[DFT (r2SCAN)] CeRuSi3 (I4mm), (100) surface, 4.1 Å film: calculated band gap = 0.00 eV; vs observed: bulk CeRuSi3 (I4mm): band gap = 0 eV (a metal, no gap)
[HSEsol] Y3C (Immm): calculated band gap = 0.00 eV